Calculated properties

The (11-20) surface of RbLaSe2 (space group R-3m) (8.8 Å film) was studied in r²SCAN, where its EA equals 1.9 eV.

Ca3MgO4 (space group Cmmm) was studied in PBEsol, where its cell volume per atom equals 13 A^3/atom.

Within r²SCAN, CoPtNi2Si5(11-20) surface (space group P3m1) (t_film = 3.7 Å) is found to have an avg. NN distance rNN of 2.253 Å, a distance between the top and bottom atomic planes of the slab of 2.855 Å and a minimum atomic pair distance r_min of 2.211 Å.

A (0001) film of Sc3Zr (about 8 Å thick, with Lu for the outermost Sc) was studied in r²SCAN, where its work function Φ equals 3.9 eV.

Within rev-vdW-DF2, the (010) surface of La2PdGe2 (space group C2/m) (4.4 Å film) is found to have a density of states within about 0.2 eV of the Fermi energy of 0.655 states/eV per atom.

Within HSE06, a substitutional Co impurity at the Ru site in RuAgF6 (space group P-31c) (site fraction 1/6) (remark: doubtful: it includes the strain energy of another functional's geometry) is found to have a substitution energy of 2.7 eV.

A neutral Se interstitial in ZrReSe4 (space group P-1) (simulation box of 36 atoms) was studied in r2SCAN+D3(BJ), where its density of states within about 0.4 eV of the Fermi energy equals 0.377 states/eV per atom.

Within PET-OMat-S (machine-learned potential), Mg2NiAg (space group Fm-3m) is found to have a cell volume per atom of 16 A^3/atom.

Within MS-PBEl, a neutral Se-site vacancy (site 3 of 5) in Nb2W2S3Se5 (space group Pm) (24-atom supercell, elemental reference states) (remark: doubtful: it includes the strain energy of another functional's geometry) is found to have a formation energy E_f of 2.9 eV.

Within r2SCAN+SOC, Cu6Zn5Ge (space group P2/m) is found to have a density of states within about 0.4 eV of the Fermi energy of 0.239 states/eV per atom.

Within PBEsol, Y3NiAl3Ge2 (space group P-62m) is found to have a cell volume per atom of 19 A^3/atom. In experiments on it, the volume is 19.31 Å³/atom (diffraction).

The (001) surface of Sc2GeTe4 (space group P-1) (12.8 Å film) was studied in HSE03+SOC, where its E_vac − E_VBM equals 5.1 eV.

Ti5In3 (space group P63/mcm) was studied in PBEsol, where its density of states within about 0.4 eV of the Fermi energy equals 1.189 states/eV per atom.

Within HSEsol, nickel metavanadate(010) surface (space group Amm2) (t_film = 10.7 Å) is found to have a largest on-site spin moment of 1.715 μ_B.

CoVO4(001) surface (space group C2/m) (t_film = 17.8 Å) was studied in r2SCAN+rVV10, where its EA equals 5.6 eV.

Pt2AgCuAl4 (space group Pmm2) was studied in PBEsol, where its density of states within about 0.4 eV of the Fermi energy equals 0.291 states/eV per atom.